Calculated properties

compound; space group; theory; remark; result; measured
EuGeMg; Pnma, #62; r²SCAN; metallic, and in good metals electrons carry most of the heat; "Pugh's ratio B/G 1.37; P-wave velocity VP 4.09 km/s; shear wave velocity 2.48 km/s; average speed of sound 2.75 km/s; ΘD 282 K; minimum phonon thermal conductivity 0.60 W/(m·K)"; -
C12H14O4S3; P-1, #2; r2SCAN+rVV10; -; "hole effective mass along a 3.7 m_e; effective hole mass at 7 degrees from the direction perpendicular to the a–c plane 22 m_e"; -
Cu4La; I4/mmm, #139; r²SCAN; -; E_form -0.10 eV/atom; -
MgPd2Al; P4/mmm; r²SCAN; -; DOS at EF 0.37 per eV per atom; -
AgCaInZn; F-43m, #216; r²SCAN; -; E_form -0.30 eV/atom; -
Pd4SiSr; Pmma, #51; r²SCAN; -; V/N 18.0 A^3/atom; -
IrMnRuSn; F-43m, #216; r²SCAN; -; V/N 15.2 A^3/atom; -
Cr2N; P2/c; r²SCAN; -; "modulus of rigidity (G) 108 GPa; Young's modulus 262 GPa; Poisson's ratio (μ) 0.21; theoretical density 6.10 g/cm³; bulk modulus B 150 GPa; AU 0.66"; "Cr2N (P-31m): bulk modulus 275 GPa (powder, synchrotron X-ray diffraction in a diamond anvil cell); Cr2N (hexagonal, P-31m): Young's modulus 313.8 GPa, density 6.51 g/cm³ (theoretical)"